DFT results

* ZnGaAsS (space group R3m), +0.8% biaxial strain in the (0001) plane: PBEsol energy relative to the unstrained cell 0.952 meV/atom, mean in-plane stress, positive in tension 1.241 GPa
* Pd4In3Sn3 (space group P-1): PET-OMat-S (machine-learned potential) transverse speed of sound in a polycrystal 1.601 km/s, elastic Debye temperature 194.1 K
* intermetallic Fe4IrGa5 (space group P4/mmm): MS-PBEl (remark: doubtful: it includes the strain energy of another functional's geometry) formation energy -0.12 eV/atom
* tantalum molybdenum nitride TaMoN2 (space group Pmm2): PET-MAD-S 1.6 (machine-learned potential) lowest optical phonon at the zone centre (negative if imaginary) 136.3 cm⁻¹
* zinc lead tin sulfide ZnPb2SnS4 (space group C2/m): PET-OMat-S (machine-learned potential) (remark: doubtful: it relaxed to a cell whose proportions differ from the given one's by over 8%; without LO-TO splitting) highest zone-center phonon frequency 378 cm-1
* FeRhAu (space group P4/nmm): PBEsol+DMFT largest lasting moment of a d shell in the paramagnet 2.481 μB, largest instantaneous moment of a d shell 2.748 μB
* ordered Mg0.5Zn0.5Ge0.5Si0.5As2 (space group I-4), +2.4% uniaxial strain along [110]: r2SCAN volume 23.3 Å³/atom
* intermetallic Pt3Cu2Al (space group Cmmm): SevenNet-0 (machine-learned potential) volume 14.1 Å³/atom
* strontium manganese rhenium oxide Sr2MnReO6 (space group Fm-3m): r2SCAN (remark: doubtful) net magnetic moment 0.28 μB/atom; vs experimental value: Sr2MnReO6 (double perovskite, P21/c): saturation moment per atom = 0.28 μB (4.2 K, at 5 T)
* lead manganese fluoride PbMn2F6 (space group P-31m), spins alternating (0001) planes: PBEsol0 largest spin moment on one atom 4.636 μB
* ordered IrRhZnAl0.75In0.25 (space group P-42m): optPBE-vdW (remark: doubtful) density of states within about 0.4 eV of the Fermi level 0.325 states/eV per atom
* nickel indium tin sulfide Ni3InSnS2 (space group R-3m), -1.5% biaxial strain in the (0001) plane: PBEsol density of states within about 0.2 eV of the Fermi level 0.484 states/eV per atom, energy relative to the unstrained cell 3.653 meV/atom, mean in-plane stress, positive in tension -2.641 GPa
* Ti2HfS4Se2 (space group Cm), at 8 GPa: OFR2 density of states within about 0.2 eV of the Fermi level 0.168 states/eV per atom
* Ti6Ga2O (space group Fm-3m): r2SCAN lattice constant a 8.091 Å, density 5.551 g/cm³, mean distance to the nearest neighbour 2.270 Å
* CdSiCl6 (space group R-3): r2SCAN hole mass (harmonic mean over directions) 1.850 m_e, shear modulus (Hill average) 18.74 GPa, Young's modulus (Hill average) 47.54 GPa, elastic constant C11 53.71 GPa, elastic constant C12 16.46 GPa
* C9H7P3 (space group P-1), +2% biaxial strain in the (001) plane: rVV10 hole mass (harmonic mean over directions) 1.906 m_e, energy relative to the unstrained cell 0.481 meV/atom, mean in-plane stress, positive in tension 0.303 GPa
* C12H14Cl2N2O8 (space group P-1), at 4.5 GPa: HSE06+D3 volume 8.4 Å³/atom; vs experimental value: C12H14Cl2N2O8 (P-1) at ambient pressure: volume = 10.17 Å³/atom (120 K, diffraction)
* C9H9NO2 (space group P-1), +2.4% biaxial strain in the (001) plane: DD-RSH-CAM calculated band gap 5.79 eV
* C7H5Br2NO2 (space group P-1), -1% uniaxial strain along [010]: r²SCAN+D3(BJ) lattice constant a 4.297 Å, lattice constant b 8.586 Å, lattice constant c 11.74 Å, density 2.406 g/cm³, mean distance to the nearest neighbour 1.238 Å, shortest distance from Br to its first shell of neighbours 1.890 Å; vs experimental value: C7H5Br2NO2 (P-1): a = 4.259, b = 8.674, c = 12.083 Å (single crystal, 293 K, single-crystal X-ray diffraction, on the paper's own axes)
* W3Se3S2Te (space group Cm), +6.75% shear strain between [100] and [010]: MACE-MPA-0+D3(BJ) (machine-learned potential) energy relative to the unstrained cell 21.95 meV/atom, shear stress 5.112 GPa
* sodium zirconium fluoride Na2ZrF6 (space group P-31m): PET-MAD-S 1.6 (machine-learned potential) volume 13.8 Å³/atom; vs experimental value: Na2ZrF6 (P21/c): volume = 13.34 Å³/atom (diffraction)
* rock-salt HgSe (space group Fm-3m), started as rocksalt: RPA@r²SCAN formation energy -0.08 eV/atom; vs experimental value: HgSe (F-43m): formation enthalpy = -43.3 kJ/mol
* Li2CdSTe (space group P3m1), +1.5% biaxial strain in the (0001) plane: HSE06 calculated band gap 2.45 eV
* ordered Hf0.25Zr0.75Se3 (space group Cm), +3% uniaxial strain along [010]: SevenNet-0+D3(BJ) (machine-learned potential) energy relative to the unstrained cell 3.639 meV/atom, uniaxial stress, positive in tension 1.737 GPa